Measurements on CdF2 (Fm-3m) find a shear modulus of 33 GPa, a C11 of 184 GPa (cubic), a C12 of 67 GPa (cubic), a C44 of 21.8 GPa and a Poisson's ratio of 0.36 (fluorite, 295 K, Hill average of single-crystal constants, ultrasonic pulse). fluorite cadmium fluoride was studied in PET-OMAD-S (machine-learned potential), where its polycrystalline shear modulus in the Voigt-Reuss-Hill approximation equals 28.43 GPa, its E$_{VRH}$ equals 78.27 GPa, its c$_{11}$ equals 175.2 GPa, its c$_{12}$ equals 71.22 GPa, its c$_{44}$ equals 18.52 GPa and its Poisson's ratio (Hill) equals 0.377.

Within MACE-MPA-0 (machine-learned potential), LaEuO$_{3}$ [P3m1, trigonal] is found to have a polycrystalline shear modulus in the Voigt-Reuss-Hill approximation of 36.02 GPa, an E$_{VRH}$ of 96.65 GPa, a c$_{11}$ of 168.4 GPa, a c$_{12}$ of 95.92 GPa, a c$_{13}$ of 71.90 GPa and a c$_{33}$ of 121.7 GPa.

Al$_{2}$NP [R3m, rhombohedral] was studied in PET-OMat-S+D3(BJ) (machine-learned potential), where its polycrystalline shear modulus in the Voigt-Reuss-Hill approximation equals 62.13 GPa, its E$_{VRH}$ equals 158.2 GPa, its c$_{11}$ equals 195.7 GPa, its c$_{12}$ equals 54.44 GPa, its c$_{13}$ equals 72.13 GPa and its c$_{33}$ equals 279.6 GPa.

PbGeSi [P3m1] was studied in MACE-MPA-0 (machine-learned potential), where its polycrystalline shear modulus in the Voigt-Reuss-Hill approximation equals 16.15 GPa, its E$_{VRH}$ equals 43.68 GPa, its c$_{11}$ equals 75.10 GPa, its c$_{12}$ equals 38.99 GPa, its c$_{13}$ equals 34.06 GPa and its c$_{33}$ equals 79.60 GPa.

Within PET-MAD-S 1.6+D3(BJ) (machine-learned potential), In$_{8}$Te$_{2}$Se$_{3}$S$_{3}$ [P3m1, trigonal] is found to have a polycrystalline shear modulus in the Voigt-Reuss-Hill approximation of 14.94 GPa, an E$_{VRH}$ of 38.17 GPa, a c$_{11}$ of 65.98 GPa, a c$_{12}$ of 22.46 GPa, a c$_{13}$ of 13.19 GPa and a c$_{33}$ of 39.14 GPa.

Within GFN1-xTB (tight binding), ZrSi4C5 [I-4] is found to have a polycrystalline shear modulus in the Voigt-Reuss-Hill approximation of 79.74 GPa, an E$_{VRH}$ of 209.2 GPa, a c$_{11}$ of 266.4 GPa, a c$_{12}$ of 139.0 GPa and a c$_{13}$ of 147.8 GPa.

Na$_{2}$Ag$_{2}$SeTe [P4mm, tetragonal] was studied in PET-MAD-S 1.6 (machine-learned potential), where its polycrystalline shear modulus in the Voigt-Reuss-Hill approximation equals 14.62 GPa, its E$_{VRH}$ equals 38.46 GPa, its c$_{11}$ equals 63.74 GPa, its c$_{12}$ equals 13.31 GPa, its c$_{13}$ equals 25.74 GPa and its c$_{33}$ equals 55.86 GPa.

Within Stillinger-Weber (force field), ordered HgS$_{0.5}$Se$_{0.5}$ [P3m1, trigonal] is found to have a polycrystalline shear modulus in the Voigt-Reuss-Hill approximation of 21.28 GPa, an E$_{VRH}$ of 57.05 GPa, a c$_{11}$ of 89.75 GPa, a c$_{12}$ of 46.87 GPa, a c$_{13}$ of 42.14 GPa and a c$_{33}$ of 93.54 GPa.

Within PET-OMat-S (machine-learned potential), CoCuInAl [P4mm, tetragonal] is found to have a polycrystalline shear modulus in the Voigt-Reuss-Hill approximation of 47.95 GPa, an E$_{VRH}$ of 126.0 GPa, a c$_{11}$ of 153.6 GPa, a c$_{12}$ of 102.3 GPa, a c$_{13}$ of 84.88 GPa and a c$_{33}$ of 164.4 GPa.

Co2Ag [P-3m1] was studied in PET-OMat-S (machine-learned potential), where its polycrystalline shear modulus in the Voigt-Reuss-Hill approximation equals 56.31 GPa, its E$_{VRH}$ equals 149.1 GPa, its c$_{11}$ equals 257.9 GPa, its c$_{12}$ equals 117.0 GPa, its c$_{13}$ equals 74.82 GPa and its c$_{33}$ equals 231.0 GPa.

Ta3Hf2CrSb2 [Pm] was studied in SevenNet-0 (machine-learned potential), where its polycrystalline shear modulus in the Voigt-Reuss-Hill approximation equals 48.12 GPa and its E$_{VRH}$ equals 130.9 GPa.

Within PET-MAD-S 1.6 (machine-learned potential), TiW2NbSi4 [Pmm2] (remark: doubtful: it relaxed to a cell whose proportions differ from the given one's by over 8%) is found to have a polycrystalline shear modulus in the Voigt-Reuss-Hill approximation of 84.78 GPa, an E$_{VRH}$ of 216.8 GPa, a Poisson's ratio (Hill) of 0.278, a speed of sound (longitudinal, polycrystalline) of 5.777 km/s, an aggregate shear-wave velocity V$_{S}$ of 3.201 km/s and a Debye temperature (elastic) of 425.1 K.

CoAgCu$_{3}$ [I4mm, tetragonal] was studied in EAM (force field), where its polycrystalline shear modulus in the Voigt-Reuss-Hill approximation equals 35.08 GPa, its E$_{VRH}$ equals 95.56 GPa, its c$_{11}$ equals 164.6 GPa, its c$_{12}$ equals 64.49 GPa, its c$_{13}$ equals 108.5 GPa and its c$_{33}$ equals 159.9 GPa.

TiCoAl$_{2}$ [R-3m, rhombohedral] was studied in PET-OMat-S (machine-learned potential), where its polycrystalline shear modulus in the Voigt-Reuss-Hill approximation equals 40.26 GPa, its E$_{VRH}$ equals 108.0 GPa, its c$_{11}$ equals 188.1 GPa, its c$_{12}$ equals 74.33 GPa, its c$_{13}$ equals 65.40 GPa and its c$_{33}$ equals 238.7 GPa.

Within PET-OMAD-S (machine-learned potential), ZnC$_{2}$Se$_{2}$ [Pc, monoclinic] is found to have a polycrystalline shear modulus in the Voigt-Reuss-Hill approximation of 40.01 GPa and an E$_{VRH}$ of 100.4 GPa.

Measurements on PbS (Fm-3m) find a shear modulus of 32.6 GPa (galena), a Young's modulus of 71.5 GPa (galena), a C11 of 127 GPa (galena, single crystal, 298 K), a C12 of 29.8 GPa (cubic) and a C44 of 24.8 GPa (cubic). Within r2SCAN+rVV10, galena (lead(II) sulfide) (started as R3m) is found to have a polycrystalline shear modulus in the Voigt-Reuss-Hill approximation of 33.11 GPa, an E$_{VRH}$ of 84.05 GPa, a c$_{11}$ of 148.8 GPa, a c$_{12}$ of 16.73 GPa, a c$_{44}$ of 20.04 GPa and an energy relative to the rock-salt phase of 0.00 meV per atom.

Within PET-OMat-S (machine-learned potential), NbMo [Pm-3m, cubic] is found to have a polycrystalline shear modulus in the Voigt-Reuss-Hill approximation of 56.25 GPa, an E$_{VRH}$ of 155.0 GPa, a c$_{11}$ of 335.4 GPa, a c$_{12}$ of 149.0 GPa, a c$_{44}$ of 39.62 GPa and a Poisson's ratio (Hill) of 0.378.

Within DFT-PBEsol, cadmium thiogallate (CdGa$_{2}$S$_{4}$) is found to have a polycrystalline shear modulus in the Voigt-Reuss-Hill approximation of 22.67 GPa, an E$_{VRH}$ of 57.36 GPa, a c$_{11}$ of 59.42 GPa, a c$_{12}$ of 26.80 GPa and a c$_{13}$ of 34.14 GPa.

Within DFT-PBEsol, sulvanite copper niobium sulfide [P-43m, cubic] is found to have a polycrystalline shear modulus in the Voigt-Reuss-Hill approximation of 28.67 GPa, an E$_{VRH}$ of 71.28 GPa, a c$_{11}$ of 108.3 GPa, a c$_{12}$ of 15.27 GPa and a c$_{44}$ of 20.51 GPa.

BaSrHfTiO$_{6}$ [P4/nmm, tetragonal] was studied in DFT-PBEsol, where its polycrystalline shear modulus in the Voigt-Reuss-Hill approximation equals 109.4 GPa, its E$_{VRH}$ equals 271.3 GPa, its c$_{11}$ equals 314.6 GPa, its c$_{12}$ equals 116.0 GPa and its c$_{13}$ equals 89.59 GPa.

ZrTa$_{2}$Nb$_{2}$N$_{5}$ [I4/mmm, tetragonal] was studied in PET-OMAD-S (machine-learned potential), where its polycrystalline shear modulus in the Voigt-Reuss-Hill approximation equals 128.3 GPa, its E$_{VRH}$ equals 335.4 GPa, its c$_{11}$ equals 480.1 GPa, its c$_{12}$ equals 313.2 GPa, its c$_{13}$ equals 116.1 GPa and its c$_{33}$ equals 571.4 GPa.

Within MACE-MPA-0 (machine-learned potential), LuYCu$_{6}$ [R-3m, rhombohedral] is found to have a polycrystalline shear modulus in the Voigt-Reuss-Hill approximation of 28.55 GPa, an E$_{VRH}$ of 76.48 GPa, a c$_{11}$ of 150.3 GPa, a c$_{12}$ of 71.14 GPa, a c$_{13}$ of 53.06 GPa and a c$_{33}$ of 90.60 GPa.

Experimentally, SrZrO3 (Pnma) has a Poisson's ratio of 0.25. Experimentally, SrZrO3 (perovskite, Pnma) has a Young's modulus of 169.5 GPa (ceramic, pressureless sintered, nanoindentation). cubic SrZrO3 [Pm-3m] was studied in SevenNet-l3i5 (machine-learned potential), where its polycrystalline shear modulus in the Voigt-Reuss-Hill approximation equals 85.94 GPa, its E$_{VRH}$ equals 217.4 GPa, its c$_{11}$ equals 316.8 GPa, its c$_{12}$ equals 72.81 GPa, its c$_{44}$ equals 67.78 GPa and its Poisson's ratio (Hill) equals 0.265.

In the lab, TiC (Fm-3m) shows a shear modulus of 186 GPa (single crystal, 298 K, carbon-deficient, C/Ti 0.91) and a Young's modulus of 450 GPa (refractory fibre). In the lab, TiC (rock salt, Fm-3m) shows a Poisson's ratio of 0.182. zincblende titanium carbide [F-43m, cubic] was studied in PET-OMat-S (machine-learned potential), where its polycrystalline shear modulus in the Voigt-Reuss-Hill approximation equals 50.53 GPa, its E$_{VRH}$ equals 137.1 GPa, its c$_{11}$ equals 204.1 GPa, its c$_{12}$ equals 136.6 GPa, its c$_{44}$ equals 66.24 GPa and its Poisson's ratio (Hill) equals 0.356.

YSc2In2N5 [R-3m] was studied in MACE-MPA-0+D3(BJ) (machine-learned potential), where its polycrystalline shear modulus in the Voigt-Reuss-Hill approximation equals 107.2 GPa, its E$_{VRH}$ equals 267.4 GPa, its c$_{11}$ equals 361.9 GPa, its c$_{12}$ equals 117.8 GPa, its c$_{13}$ equals 94.72 GPa and its c$_{33}$ equals 268.0 GPa.

Within MACE-MPA-0 (machine-learned potential), MnCoAs [P4/nmm] is found to have a polycrystalline shear modulus in the Voigt-Reuss-Hill approximation of 52.55 GPa, an E$_{VRH}$ of 137.3 GPa, a c$_{11}$ of 178.3 GPa, a c$_{12}$ of 56.79 GPa, a c$_{13}$ of 92.06 GPa and a c$_{33}$ of 258.9 GPa.

Within PET-OMat-S (machine-learned potential), Ge$_{3}$Si$_{2}$C [P3m1, trigonal] is found to have a polycrystalline shear modulus in the Voigt-Reuss-Hill approximation of 52.21 GPa, an E$_{VRH}$ of 129.2 GPa, a c$_{11}$ of 147.1 GPa, a c$_{12}$ of 46.25 GPa, a c$_{13}$ of 40.99 GPa and a c$_{33}$ of 189.6 GPa.

Within GFN1-xTB (tight binding), Ga3P2As [I-4m2] is found to have a polycrystalline shear modulus in the Voigt-Reuss-Hill approximation of 35.22 GPa, an E$_{VRH}$ of 89.49 GPa, a c$_{11}$ of 118.0 GPa, a c$_{12}$ of 28.87 GPa, a c$_{13}$ of 48.19 GPa and a c$_{33}$ of 98.40 GPa.

Within DFT-PBE, Li$_{4}$H$_{3}$O$_{3}$I [P2$_{1}$/m, monoclinic] is found to have a polycrystalline shear modulus in the Voigt-Reuss-Hill approximation of 8.39 GPa, an E$_{VRH}$ of 21.90 GPa, a Poisson's ratio (Hill) of 0.305, a speed of sound (longitudinal, polycrystalline) of 3.639 km/s and an aggregate shear-wave velocity V$_{S}$ of 1.929 km/s.

Within MACE-MPA-0 (machine-learned potential), Cs$_{2}$CuBiCl$_{6}$ [P4/mmm, tetragonal] is found to have a polycrystalline shear modulus in the Voigt-Reuss-Hill approximation of 9.53 GPa, an E$_{VRH}$ of 24.41 GPa, a c$_{11}$ of 56.71 GPa, a c$_{12}$ of 13.02 GPa, a c$_{13}$ of 14.65 GPa and a c$_{33}$ of 13.57 GPa.

GeSiO$_{3}$ [Pm-3m, cubic] was studied in MACE-MPA-0 (machine-learned potential), where its polycrystalline shear modulus in the Voigt-Reuss-Hill approximation equals 114.6 GPa, its E$_{VRH}$ equals 297.6 GPa, its c$_{11}$ equals 323.1 GPa, its c$_{12}$ equals 208.1 GPa, its c$_{44}$ equals 181.3 GPa and its Poisson's ratio (Hill) equals 0.299.

Ga$_{3}$As$_{2}$Sb [P3m1, trigonal] was studied in DFT-PBEsol, where its polycrystalline shear modulus in the Voigt-Reuss-Hill approximation equals 36.51 GPa, its E$_{VRH}$ equals 91.43 GPa, its c$_{11}$ equals 114.0 GPa, its c$_{12}$ equals 38.01 GPa, its c$_{13}$ equals 30.22 GPa and its c$_{33}$ equals 128.1 GPa.